DFT results

Q: What does PET-OMat-S (machine-learned potential) give for tungsten rhenium oxide (WReO₆) in P4/mmm, #123 (started as Pmm2)?
A: The volume is 14 Å³ per atom.

Q: What does MACE-MPA-0+D3(BJ) (machine-learned potential) give for ordered Sn₀.₂Si₀.₈C in R3m, #160?
A: The volume is 11 Å³ per atom.

Q: What does GFN1-xTB (tight binding) give for W3MoSe8 in Pmm2 (+1.5% uniaxial strain along [010])?
A: The volume is 19 Å³ per atom.

Task: estimate the SevenNet-l3i5+D3(BJ) (machine-learned potential) result for ordered Sn₀.₂₅Ge₀.₂₅Si₀.₅O₂ in Pm, #6 (-1.5% biaxial strain in the (001) plane).
Answer: volume 9 Å³ per atom

Task: estimate the r2SCAN meta-GGA result for ordered Mg₀.₈Zn₀.₂O in I4/m, #87.
Answer: volume 9 Å³ per atom

Task: estimate the DFT-LDA result for Ba₂PCl in R3̄m, #166 (+1.5% uniaxial strain along [1-100]).
Answer: volume 33 Å³ per atom
Experiment gives unstrained Ba2PCl (R-3m) a volume of 35.15 Å³/atom (diffraction).

Task: estimate the GGA-PBE result for barium tungsten germanide (BaWGe) in P4/nmm, #129.
Answer: volume 30 Å³ per atom

Task: estimate the GGA-PBE result for tungsten niobium carbide (WNb₂C₃) in P3̄m1, #164 (at 5 GPa).
Answer: volume 11 Å³ per atom

Task: estimate the PBE+D3(BJ) result for SnBi₂P₂I₂ in R3m, #160.
Answer: volume 28 Å³ per atom

Task: estimate the GGA-PBEsol result for zinc-blende InP.
Answer: volume 25 Å³ per atom
In the lab, it shows a volume of 25.03 Å³/atom (diffraction).

Task: estimate the GGA-PBEsol result for cubic Ag₂O.
Answer: volume 17 Å³ per atom
Experiment gives it a volume of 17.50 Å³/atom (diffraction).

Task: estimate the GGA-PBE result for ordered Sn₀.₇₅Si₀.₂₅ in P3m1, #156 (-0.75% uniaxial strain along [0001]).
Answer: volume 32 Å³ per atom

Task: estimate the GGA-PBEsol result for cadmium zinc vanadium oxide (CdZnV₂O₇) in C2, #5.
Answer: volume 13 Å³ per atom

Task: estimate the PET-OMat-S (machine-learned potential) result for Na₂BaNBr in P4/mmm, #123.
Answer: volume 26 Å³ per atom

Task: estimate the GGA-PBE result for the Mn-Co-Pd compound MnCoPd₂ in Pmmm, #47 (+2.4% biaxial strain in the (100) plane).
Answer: volume 15 Å³ per atom

Q: What does GGA-PBE give for SmCuGa3 in I-4m2?
A: The volume is 19 Å³ per atom.
Experiment gives SmCuGa3 (I4mm) a volume of 18.13 Å³/atom (293 K, diffraction).

Task: estimate the GGA-PBEsol result for ZrGeO₄ in I4̄m2, #119 (at 6 GPa).
Answer: volume 12 Å³ per atom
Measurements on ZrGeO4 (I41/a) at ambient pressure find a volume of 10.41 Å³/atom (diffraction).

Task: estimate the PBE+D3(BJ) result for Zr2SSe3 in P-3m1 (P-3m1 order with 12% unlike pairs).
Answer: volume 24 Å³ per atom

Q: What does PET-MAD-S 1.6 (machine-learned potential) give for WGe2 in I4/mmm?
A: The volume is 15 Å³ per atom.

Q: What does rev-vdW-DF2 give for bismuth aluminum oxide (BiAlO₃) in P4mm, #99?
A: The volume is 12 Å³ per atom.

Task: estimate the PBE+D3(BJ) result for cubic SrF₂ in Fm3̄m, #225 (+0.8% biaxial strain in the (110) plane).
Answer: volume 16 Å³ per atom
In experiments on unstrained SrF2 (Fm-3m), the volume is 16.26 Å³/atom (diffraction).

Q: What does PET-OMat-S (machine-learned potential) give for chromium tantalum nitride (CrTaN₂) in R3̄m, #166?
A: The volume is 10 Å³ per atom.

Q: What does GGA-PBEsol give for niobium phosphide (NbP) in Fm3̄m, #225?
A: The volume is 16 Å³ per atom.

Task: estimate the GGA-PBEsol result for Au₄NF in I4̄m2, #119.
Answer: volume 16 Å³ per atom

Q: What does GGA-PBE give for ordered Hg₀.₅Zn₀.₅SnO₃ in R3, #146?
A: The volume is 13 Å³ per atom.

Task: estimate the PBE+D3(BJ) result for Sb₂SeTe₂ in R3m, #160.
Answer: volume 30 Å³ per atom
When Sb2SeTe2 (R-3m) is measured, the volume is 30.32 Å³/atom (302 K, diffraction).

Q: What does GFN1-xTB (tight binding) give for GeSi₂ in Cm, #8?
A: The volume is 23 Å³ per atom.

Q: What does PET-OMat-S (machine-learned potential) give for the Pt-Cu-Al compound Pt₂Cu₃Al₅ in P4/mmm, #123 (+0.75% biaxial strain in the (001) plane)?
A: The volume is 14 Å³ per atom.

Task: estimate the GGA-PBEsol result for cerium ruthenium iron silicide (Ce₂RuFeSi₂) in P4̄m2, #115.
Answer: volume 18 Å³ per atom

Q: What does rev-vdW-DF2 give for InAl5N6 in P3m1?
A: The volume is 11 Å³ per atom.

Q: What does DFT-LDA give for LiAlPBr in R3m?
A: The volume is 23 Å³ per atom.

Task: estimate the GGA-PBE result for LaGd3O6 in Pm.
Answer: volume 15 Å³ per atom